In experiments on YBO3 (Cmcm), the volume is 10.89 Å³/atom (diffraction). We ran r2SCAN on YBO3 (C222_1, no. 20) and found that its mean atomic volume is 9.7 A^3/atom. We ran r2SCAN on NaLiPt2Zn4 (P4/mmm) and found that its shear modulus μ is 33 GPa and its Young's modulus (Y) is 89 GPa. When LiPdF3 (R3c, no. 161) (transition: Néel) is calculated with r2SCAN fit to orders, Monte Carlo, the T_N (fit to magnetic configurations) is 221 K. We ran PBE on Cs2KBiF6 (Fm-3m, no. 225) and found that its net magnetic moment μ is 0.00 μB per atom. When RbMo3Te3 (P6_3/m, no. 176) is calculated with r2SCAN, the mass per unit volume is 6.25 g/cm3, the E_compound − E_competing phases is -77 meV atom⁻¹ and the atomization energy per atom is 4.09 eV/atom. When rock-salt LuSe (Fm-3m) is calculated with r2SCAN, the net magnetic moment μ is 0.00 μB per atom. When Li2CrO3 (C2/c, no. 15) (gap: own, wavelength: 589, thickness: 500) is calculated with r2SCAN+U with independent particles and r2SCAN+U's gap, the polarization anisotropy of the absorption onset is 0.49 eV, the abs. coeff. (589 nm) is 0.95 per μm, the maximum theoretical power conversion efficiency (PCE) of a solar absorber layer 500 nm thick is 17.4 % and the IPA optical dielectric constant is 4.36. We ran PBE on Zr9Os8Cl2 (P-4m2, no. 115) and found that its formation energy from the elements is -0.70 eV/atom. When CsPt3Pb (Pmmn) is calculated with r2SCAN, the formation energy from the elements is -0.18 eV/atom. We ran r2SCANh on Ba2LaNbO6 (C2/m, no. 12) and found that its calculated minimum direct band gap is 4.55 eV, its mass per unit volume is 6.22 g/cm3 and its E_compound − E_competing phases is -15 meV atom⁻¹. When Sr2NI (R-3m) is calculated with AFQMC on cohesion (with the RPA's size correction), the auxiliary-field QMC cohesive energy E_coh is 3.68 eV/atom and the relative correlation contribution to the cohesive energy is 45 %. When CsMn4Sb3 (P4/mmm, no. 123) is calculated with r2SCAN+rVV10, the mass per unit volume is 5.35 g/cm3 and the atomization energy per atom is 3.22 eV/atom. In experiments on HfGeO4 (I41/a), the bulk modulus is 242 GPa (high-pressure angle-dispersive powder X-ray diffraction). We ran PBE on HfGeO4 (I4_1/a, no. 88) and found that its incompressibility is 210 GPa. When LiFeO2 (P41212) is calculated with PBE, the calculated energy gap is 1.47 eV. When GdTaO4 (C2/c) is measured, the saturation moment per atom is 1.147 μB (powder, saturating magnetisation at 2 K and 9 T). We ran r2SCAN+rVV10 on GdTaO4 (P2/c) and found that its largest atomic magnetic moment is 6.87 μB, its magnetic polarization J is 0.00 T and its energy gain of the FM state over the most stable alternative spin configuration is -1 meV per magnetic atom. We ran r2SCAN on ThIr2As2 (P4/nmm, no. 129) and found that its mass per unit volume is 13.76 g/cm3, its E_compound − E_competing phases is 34 meV atom⁻¹, its atomization energy per atom is 6.05 eV/atom and its density of states at the Fermi level is 0.29 per eV per atom. When GdOF (Cm) is calculated with r2SCAN, the mean atomic volume is 19.9 A^3/atom. When LaB2C2 (P4/mbm, no. 127) is calculated with r2SCAN+rVV10, the mass per unit volume is 5.31 g/cm3, the E_compound − E_competing phases is -111 meV atom⁻¹, the atomization energy per atom is 6.99 eV/atom and the density of states at the Fermi level is 0.18 per eV per atom. When BaMnFe3O7 (Cc) is calculated with r2SCAN+U, the avg. altermagnetic splitting ΔE_avg is 0.007 eV and the largest altermagnetic band splitting is 0.03 eV. We ran r2SCAN on K2PH2 (Cm, no. 8) and found that its mass per unit volume is 1.61 g/cm3 and its atomization energy per atom is 2.32 eV/atom. We ran r2SCAN+D4 on PNH3Cl3 (P1, no. 1) (spin-restricted) and found that its calculated minimum direct band gap is 3.58 eV. When Na5LiSb2 (P-6m2, no. 187) is calculated with DD-RSH-CAM with spin-orbit coupling, the calculated minimum direct energy gap less the fundamental gap with the dielectric-dependent range-separated hybrid DD-RSH-CAM is 0.00 eV. We ran HSE06 on AgBaTeF (P4/nmm, no. 129) and found that its calculated energy gap is 2.44 eV. We ran PBE on TiCuAl (Cmcm) and found that its largest atomic magnetic moment is 0.79 μB, its magnetic polarization J is 0.29 T, its absolute DOS spin polarization at EF is 22 % and its energy gain of the FM state over the most stable alternative spin configuration is 15.3 meV per magnetic atom. We ran r2SCAN on Ba2Mn3As4 (Amm2, no. 38) and found that its largest atomic magnetic moment is 3.96 μB, its magnetic polarization J is 0.00 T and its energy gain of the FM state over the most stable alternative spin configuration is -436 meV per magnetic atom. When Cr2F7 (Imma, no. 74) is calculated with r2SCAN, the net magnetic moment μ is 0.00 μB per atom. When HfW3O8 (P3m1, no. 156) is calculated with r2SCAN, the mean atomic volume is 11.5 A^3/atom. We ran r2SCAN+U on Co3Fe9O16 (P2/m, no. 10) and found that its largest atomic magnetic moment is 3.96 μB, its magnetic polarization J is 0.51 T, its absolute DOS spin polarization at EF is 100 % and its energy gain of the FM state over the most stable alternative spin configuration is -197 meV per magnetic atom. We ran evGW0 on Sr2PtH4 (I4/mmm, no. 139) and found that its calculated energy gap is 1.78 eV. Experiment gives SrCN2 (R-3m) a volume of 17.12 Å³/atom (293 K, diffraction). When beta-SrCN2 (R-3m, no. 166) is calculated with PBE, the mean atomic volume is 17.5 A^3/atom. We ran PBE on βII-Li2ZnSiO4 and found that its calculated minimum direct band gap is 3.81 eV. We ran r2SCAN on Tl5Te2I (I4/mcm, no. 140) and found that its net magnetic moment μ is 0.00 μB per atom.